First-principles data

| Formula | Space group | Case | Functional | Remark | Result | measured |
|---|---|---|---|---|---|---|
| SeTeZr | Cm, No. 8 | - | r2SCAN+D3(BJ) | - | density of states within about 0.4 eV of the Fermi level 0.190 states/eV per atom | - |
| SrMg$_2$PtGa intermetallic | I4mm, No. 107 | (100) face, 6.6 Å thick film | HISS+SOC | doubtful: it includes the strain energy of another functional's geometry | surface energy 0.89 J/m2 | - |
| YZn$_2$Ga intermetallic | P6$_3$/mmc, No. 194 | (10-10) face, 7.4 Å thick film | HSE06 | - | work function 2.90 eV | - |
| In5P2As3 | I-4m2 | (100) surface, 4.2 Å film | HSE06 | - | surface energy 0.47 J/m2 | - |
| Hf$_2$Pt$_2$InSb (hafnium platinum indium antimonide) | I-42d, No. 122 | - | LDA | doubtful: it includes the strain energy of another functional's geometry | formation energy -0.89 eV/atom | - |
| TaCr$_2$S$_6$ (tantalum chromium sulfide) | P-31m, No. 162 | - | r²SCAN | - | density of states within about 0.4 eV of the Fermi level 0.378 states/eV per atom; spin polarisation near the Fermi level 75.60 %; largest spin moment on one atom 2.824 μB | - |
| Ni$_7$B$_3$ (nickel boride) | P6$_3$mc, No. 186 | neutral $\mathrm{v_{Ni}}$ (site 3 of 3), B-rich case, periodic cell with 40 atoms | r2SCAN-L | doubtful: it includes the strain energy of another functional's geometry | formation energy 0.81 eV | - |
| pyrite-type N$_2$Pd | - | - | HSE06 | - | calculated widest gap near the Fermi level 0.923 eV; calculated gap between filled and empty levels 0.923 eV | - |
| Y$_2$ScZr$_3$N$_6$ (yttrium scandium zirconium nitride) | C2/m, No. 12 | neutral $\mathrm{Zr_{Y}}$, 36-atom supercell, referenced to the pure elements | r²SCAN | - | formation energy 0.15 eV | - |
| Mg3V2O8 | Cmce | - | HSE06 | - | lattice constant a 6.040 Å; lattice constant b 11.43 Å; lattice constant c 8.287 Å | a = 6.062, b = 11.44, c = 8.315 Å (powder, 298 K, X-ray diffraction, on the paper's own axes) |
| TiPtCu$_4$ intermetallic | F-43m, No. 216 | $\mathrm{Sc_{Ti}}$, 1/4 substitution | LDA | doubtful: it includes the strain energy of another functional's geometry | substitution energy -0.70 eV | - |
| Mg$_2$IrZn$_2$ intermetallic | C2/c, No. 15 | $\mathrm{Au_{Zn}}$, 1/12 substitution | MS-B86bl | - | density of states within about 0.4 eV of the Fermi level 0.335 states/eV per atom | - |
| PSe$_4$Y | P-1, No. 2 | nanosheet, 2L | HISS | doubtful | hole mass (harmonic mean over directions) 1.389 m_e | - |
| CsKSb$_3$ (cesium potassium antimonide) | Fmmm, No. 69 | $\mathrm{Sr_{K}}$, 1/6 substitution | PBEsol | - | calculated gap between filled and empty levels 0.000 eV | - |
| open-framework Si (Si24) | Cmcm, No. 63 | $\mathrm{Be_{Si}}$ (site 2 of 3), 2.78% Be substitution | HSE06 | - | calculated gap between filled and empty levels 0.000 eV | - |
| CaAl2O4 | P21/m | Ta substituting for Ca, 1 in 4 | HSE06 | - | lattice constant a 5.528 Å; lattice constant b 3.733 Å; lattice constant c 7.059 Å; mean distance from the doped site to its 7 nearest neighbours 2.372 Å; change in volume per atom -1.352 % | - |